Computed values

PBE+U gives cubic Gd$_3$Au$_3$Sb$_4$ (gadolinium gold antimonide) in I$\bar{4}$3d a max. atomic spin moment m$_s$ of 6.910 μB.
MACE-MPA-0+D3(BJ) (machine-learned potential) predicts that trigonal PbSiN$_2$ in P3m1 (ε$_{biax}$ = +0.5% in the (0001) plane) has an E$_{strained}$ − E$_{unstrained}$ of 0.632 meV/atom and a ⟨σ$_∥$⟩ (tension positive) of 1.261 GPa.
r2SCAN gives Cd2STe in P3m1 an atomic volume of 30.2 Å³/atom.
rigid-ion Morse (force field) predicts that cubic Mg$_4$GeSiO$_8$ in F$\bar{4}$3m has a longitudinal sound velocity v$_l$ (polycrystalline) of 8.730 km s⁻¹, a polycrystalline transverse sound velocity of 4.816 km s⁻¹ and a Debye temperature from elastic constants of 740.7 K.
PBEsol gives spinel GeFe$_2$O$_4$ (ε$_{biax}$ = +2.4% in the (110) plane) a ρ$_{calc}$ of 5.570 g/cm³, an average nearest-neighbor distance ⟨d$_{NN}$⟩ of 1.883 angstrom, a shortest Ge nearest-neighbour distance of 1.795 angstrom, a longest center-to-vertex distance in the Ge coordination polyhedron of 1.797 angstrom and a strain perpendicular to the (110) plane of -2.719 %. As measured, unstrained GeFe2O4 (spinel, Fd-3m) has a density of 5.55 g/cm³.
r2SCAN predicts that trigonal Ga$_5$AlAs$_6$ (gallium aluminum arsenide) in P3m1 has an atomic volume of 22.8 Å³/atom.
PBEsol gives monoclinic Pb$_3$Ti$_2$SnO$_9$ (lead titanium tin oxide) in Pm (ε$_{biax}$ = -1% in the (001) plane) a longest center-to-vertex distance in the Ti coordination polyhedron of 2.231 angstrom and a strain perpendicular to the (001) plane of 0.783 %.
r2SCAN predicts that stishovite (SiO2) in P42/mnm has a calculated band-gap energy of 6.27 eV. Experiment gives it an optical gap of 8.75 eV (single crystal, 290 K, optical absorption threshold).
r²SCAN+D3(BJ) predicts that triclinic In$_6$P$_3$As$_2$Sb in P1 (remark: doubtful: it includes the strain energy of another functional's geometry) has a formation enthalpy of -0.31 eV atom⁻¹.
PBEsol gives orthorhombic SnAsGe$_2$ in Pmm2 a DOS within ~0.2 eV of E$_F$ of 0.392 states/eV per atom and an average Fermi velocity of 9.606 10⁵ m/s.
PBEsol gives CrB-type ZrCu a DOS within ~0.2 eV of E$_F$ of 0.926 states/eV per atom and an average Fermi velocity of 2.442 10⁵ m/s.
PBE+D3(BJ) predicts that triclinic TiHfBr$_5$Cl$_3$ in P1 (ε$_{biax}$ = -3% in the (001) plane) has a cell length a of 6.015 angstrom, a lattice parameter b of 6.169 angstrom, a cell parameter along the c axis of 7.861 angstrom, a ρ$_{calc}$ of 4.322 g/cm³, an average nearest-neighbor distance ⟨d$_{NN}$⟩ of 2.400 angstrom and a shortest Cl nearest-neighbour distance of 2.189 angstrom.